First-principles data

tetragonal La$_{6}$MnZnN$_{2}$ (No. 139); HSE03 (remark: doubtful); bulk modulus 46 GPa
cubic CuAlSn (No. 216); PBEsol; bulk modulus 86 GPa
tetragonal InGaSbN (No. 129); HSE06; bulk modulus 53 GPa
triclinic TlIn$_{3}$H$_{4}$S$_{4}$ (No. 1); MACE-MPA-0+D3(BJ) (machine-learned potential) (remark: doubtful: it relaxed to a cell whose proportions differ from the given one's by over 8%); bulk modulus 15 GPa
monoclinic NbTiGe$_{2}$ (No. 10); PET-OMat-S (machine-learned potential); bulk modulus 129 GPa
monoclinic Ag$_{6}$In (No. 12); PBEsol; bulk modulus 111 GPa
tetragonal AuPd$_{2}$In (No. 139); PET-OMAD-S (machine-learned potential); bulk modulus 156 GPa
AuAsSe4 (P-1); HSE06+D3(BJ); bulk modulus 20 GPa
tetragonal Ti$_{2}$Ru$_{4}$RhAl$_{3}$ (No. 99); PBEsol; bulk modulus 223 GPa
tetragonal Pb$_{6}$CdTe$_{7}$ (No. 139); MACE-MPA-0 (machine-learned potential); bulk modulus 38 GPa
tetragonal Sc$_{2}$Te (No. 139); HISS; bulk modulus 79 GPa
tetragonal AlCdPt$_{2}$In$_{2}$ (No. 115); PBEsol; bulk modulus 112 GPa
tetragonal Sr$_{2}$Ir$_{2}$GaSn (No. 99); PET-OMAD-S (machine-learned potential); bulk modulus 48 GPa
Pb2Ge3 (R-3m); PET-MAD-S 1.6 (machine-learned potential) (remark: doubtful: it relaxed to a cell whose proportions differ from the given one's by over 8%); bulk modulus 42 GPa
monoclinic In$_{5}$GaAsPSb$_{4}$ (No. 8); PBEsol; bulk modulus 49 GPa
Pt2NiZn (Cmmm); HSE06; bulk modulus 215 GPa
ZrGeO4 (I41/amd); rigid-ion Morse (force field); bulk modulus 234 GPa; vs experiment: ZrGeO4 (I41/a): bulk modulus = 238 GPa (high-pressure angle-dispersive powder X-ray diffraction)
tetragonal Cu$_{2}$MnSiSe$_{4}$ (No. 121); LC-ωPBE; bulk modulus 74 GPa
tetragonal MgHgSiGeP$_{4}$ (No. 82); PBEsol; bulk modulus 76 GPa
monoclinic Re$_{2}$MoS$_{3}$Se$_{2}$Te (No. 8); rVV10; bulk modulus 47 GPa
KNaPbHgCl6 (R3); PET-MAD-S 1.6 (machine-learned potential); bulk modulus 27 GPa
As2Te2Se (P21/m); PBEsol; bulk modulus 23 GPa
Li2ZnSiS2Te2 (C2); PET-OMat-S (machine-learned potential); bulk modulus 36 GPa
orthorhombic InGa$_{2}$Al (No. 47); SevenNet-l3i5 (machine-learned potential) (remark: doubtful: it relaxed to a cell whose proportions differ from the given one's by over 8%); bulk modulus 49 GPa
HfTiMnIr (P4mm); MACE-MPA-0 (machine-learned potential); bulk modulus 171 GPa
orthorhombic NiZnGe (No. 47); SevenNet-0 (machine-learned potential); bulk modulus 113 GPa
orthorhombic Sr$_{3}$Ga$_{2}$SnSi (No. 44); HSE06; bulk modulus 42 GPa
hexagonal HfNiAs (No. 194); HSE06; bulk modulus 172 GPa
monoclinic Ba$_{3}$Zn$_{2}$Sb$_{4}$ (No. 12); HSE06; bulk modulus 34 GPa
hexagonal ScPtSn (No. 186); PBEsol; bulk modulus 110 GPa
rhombohedral ZrNb$_{2}$C$_{2}$ (No. 166); PBEsol; bulk modulus 232 GPa
Cs2RbKH4 (P4/mmm); HSE06; bulk modulus 11 GPa